LDA gives β-Sn3N4 a bulk modulus of 121 GPa. In the lab, Sn3N4 (Fd-3m) shows a bulk modulus of 158 GPa (powder, high-pressure X-ray diffraction in argon). r2SCAN predicts that rhombohedral Mn2Ir4HgGe (R-3m, No. 166) (-1.5% (0001) biaxial strain) has a density of states within about 0.2 eV of the Fermi level of 0.486 states/eV per atom, a spin polarisation near the Fermi level of 73.73 %, a largest spin moment on one atom of 3.682 μB, an energy relative to the unstrained cell of 8.460 meV/atom and a mean in-plane stress, positive in tension of -6.187 GPa. PBE predicts that trigonal TaSi7C8 (P3m1, No. 156) has an energy of formation of -0.16 eV/atom. PBE predicts that VSSe (P-6m2) (-1% biaxial strain in the (0001) plane) has a density of states within about 0.2 eV of the Fermi level of 0.602 states/eV per atom, a spin polarisation near the Fermi level of -17.78 % and a largest spin moment on one atom of 0.568 μB. WC predicts that an atomically thin sheet of BiSbSe3 (isotropic in-plane strain of +2.4%) has an ionization energy of 5.65 eV. PBE+U predicts that NiZnGeO4 (Pnma) has a largest spin moment on one atom of 1.800 μB. PBEsol+D3(BJ) gives orthorhombic SbSeI (Pnma, No. 62) (ε_[100] = +1%, uniaxial) a mean electron mass of 0.25 m_e. SevenNet-0 (machine-learned potential) predicts that orthorhombic CoPtNi2 (Pmm2, No. 25) has a volume of 12.2 Å³/atom. PBE predicts that Nb2Zr2N3 (I4/mmm) (+3.6% uniaxial strain along [110], other dimensions held) has a density of states within about 0.2 eV of the Fermi level of 0.478 states/eV per atom, an energy relative to the unstrained cell of 18.89 meV/atom and a uniaxial stress, positive in tension of 12.79 GPa. PBE predicts that Ta4N5 (I4/m) has a volume of 11.3 Å³/atom. PBE gives wurtzite ZnO (P63mc) (remark: doubtful) a static permittivity of 11.0. When ZnO (P63mc) is measured, the static permittivity is 8.75. PET-MAD-S 1.6+D3(BJ) (machine-learned potential) gives CdCl2 (R-3m) a volume of 24.7 Å³/atom. In the lab, it shows a volume of 24.94 Å³/atom (diffraction).